Computed values

| Compound | Space group | System | Functional | Remark | Result | experiment |
|---|---|---|---|---|---|---|
| Ti3MoAl8 | Amm2 | -1.5% uniaxial strain along [100] | GGA-PBEsol | - | density of states within about 0.4 eV of the Fermi level 0.559 states/eV per atom; energy relative to the unstrained cell 1.935 meV/atom; uniaxial stress, positive in tension -2.424 GPa | - |
| In3Ga3Al2As8 | P3m1 | +1.2% (0001) biaxial strain | GGA-PBE | - | energy relative to the unstrained cell 2.927 meV/atom; mean in-plane stress, positive in tension 1.518 GPa | - |
| Zr3NbC4 | R-3m | +1% (0001) biaxial strain | SevenNet-0 (machine-learned potential) | - | energy relative to the unstrained cell 3.269 meV/atom; mean in-plane stress, positive in tension 4.115 GPa | - |
| GeSSe | P3m1 | -1.6% (0001) biaxial strain | PBE+D3(BJ) | - | lattice constant a 3.449 Å; lattice constant c 5.917 Å; density 5.003 g/cm³; mean distance to the nearest neighbour 2.462 Å; shortest distance from Se to its first shell of neighbours 2.522 Å; longest distance from Se to its first shell of neighbours 2.522 Å | unstrained GeSSe (β): density 3.6 g/cm³ (phase obtained by shock compression) |
| SnHfO4 | Pmn21 | - | mBJ | - | computed band gap 3.81 eV | - |
| PdPtNi6Si8 | Pm | - | MACE-MPA-0 (machine-learned potential) | - | lowest optical phonon at the zone centre (negative if imaginary) 73.90 cm⁻¹ | - |
| C3Si | P3m1 | +3.6% shear deformation between [0001] and [1-100] | GGA-PBEsol | - | lowest optical phonon at the zone centre (negative if imaginary) 316.5 cm⁻¹; mean electronic relative permittivity 7.351; long-wavelength refractive index (mean over directions) 2.711 | - |
| InMnO3 | P6_3/mmc | -1.6% (0001) biaxial strain | GGA-PBEsol | not the ground state | volume 11.3 Å³ per atom | - |
| LiSbS2 | R-3m | -1% uniaxial strain along [11-20] | PBE0@PBE | - | computed band gap 1.99 eV | - |
| corundum vanadium trioxide | R-3c | -2% (10-10) biaxial strain | GGA-PBEsol | - | volume 9.2 Å³ per atom | unstrained V2O3 (R-3c): volume 9.86 Å³/atom (diffraction) |
| GeBi4Te7 | P-3m1 | - | rev-vdW-DF2 | - | volume 33.3 Å³ per atom | - |
| wurtzite ZnO | P63mc | +0.5% uniaxial strain along [0001] | HSE06@PBE | - | computed band gap 2.43 eV | unstrained ZnO (P63mc): band gap 3.2 eV (300 K) |
| Sn5MgO6 | P4mm | +2.25% (001) biaxial strain | r²SCAN+D3(BJ) | - | hole mass (harmonic mean over directions) 1.493 m_e; energy relative to the unstrained cell 9.539 meV/atom; mean in-plane stress, positive in tension 3.965 GPa | - |
| Co6ZrSiGe5 | P-6m2 | +1.5% uniaxial strain along [1-100] | GGA-PBEsol | - | density of states within about 0.4 eV of the Fermi level 0.722 states/eV per atom; energy relative to the unstrained cell 2.366 meV/atom; uniaxial stress, positive in tension 4.122 GPa | - |
| CoAl | P213 | +3% biaxial strain in the (111) plane | EAM (force field) | - | energy relative to the unstrained cell 16.78 meV/atom; mean in-plane stress, positive in tension 7.892 GPa | - |
| Ca3VRuO7 | I4mm | - | PBE+U | - | largest spin moment on one atom 0.970 μB | - |
| Ga5ScN6 | P3m1 | - | r²SCAN | - | hole mass (harmonic mean over directions) 0.564 m_e | - |
| GeO2 | C2221 | - | GGA-PBEsol | - | lattice constant a 5.033 Å; lattice constant b 9.030 Å; lattice constant c 8.621 Å; density 3.547 g/cm³; mean distance to the nearest neighbour 1.739 Å; shortest distance from O to its first shell of neighbours 1.726 Å | GeO2 (tetragonal, P42/mnm): density 6.229 g/cm³ |
| Cd2Zn2Se3Te | Pm | - | vdW-DF | - | hole mass (harmonic mean over directions) 0.180 m_e | - |
| HfTi3O8 | P2/m | -1% biaxial strain in the (100) plane | GFN1-xTB (tight binding) | - | mean electron effective mass 1.41 electron masses | - |
| CuBiBr2I2 | P2/m | under 1.5 GPa pressure | PBE+D3(BJ) | - | longest distance from I to its first shell of neighbours 3.047 Å; change in volume -6.266 % | - |
| Ti3C2Al MAX phase | - | - | DFT-LDA | - | computed band gap 0.00 eV | band gap 0 eV (MAX phase, a metal, no gap) |
| B2NAs | C2/m | - | rVV10 | - | shortest distance from N to its first shell of neighbours 1.446 Å; longest distance from N to its first shell of neighbours 1.534 Å | - |
| AuAg9In2 | Cmmm | under 6 GPa pressure | r²SCAN | - | longest distance from In to its first shell of neighbours 2.942 Å; change in volume -5.031 % | - |
| MgIrAs2 | R3m | under 3 GPa pressure | GGA-PBE | - | lattice constant a 4.023 Å; lattice constant c 19.73 Å; density 6.599 g/cm³; mean distance to the nearest neighbour 2.406 Å; shortest distance from Ir to its first shell of neighbours 2.345 Å; longest distance from Ir to its first shell of neighbours 2.380 Å | - |
| LiV4Fe3O12 | R-3 | - | PBE+U | - | computed gap between filled and empty bands at the mesh's k-points, which can be wider than the band gap (0 if under 0.1 eV) 0.65 eV | - |
| Pb2HfSnO6 | P4/mmm | - | GGA-PBE | - | volume 14.1 Å³ per atom | - |
| SnSiO4 | Cmmm | +2.4% biaxial strain parallel to (010), zero out-of-plane strain | GW (G0W0 from PBE) | - | computed band gap 3.34 eV | - |
| Ti2AlN | P6_3/mmc | +1% (10-10) biaxial strain | GGA-PBEsol | - | lattice constant c 13.66 Å; density 4.344 g/cm³; mean distance to the nearest neighbour 2.255 Å; shortest distance from N to its first shell of neighbours 2.060 Å; longest distance from N to its first shell of neighbours 2.073 Å; strain normal to the (10-10) plane -0.489 % | unstrained Ti2AlN (211 MAX phase, P63/mmc): a = 2.989, c = 13.614 Å; unstrained Ti2AlN (hexagonal H phase, P63/mmc): density 4.3 g/cm³ (calculated from lattice parameters) |
| WHfTe4 | - | atomically thin sheet, at the lattice parameters of WMoTe4 | revPBE | - | density of states within about 0.2 eV of the Fermi level 0.638 states/eV per atom | - |
| diamond-cubic germanium | - | - | WC | - | bulk modulus 68 GPa | bulk modulus 77.2 GPa (diamond, 298 K) |
| In2PSb | P-4m2 | - | r²SCAN | - | bulk modulus 53 GPa | - |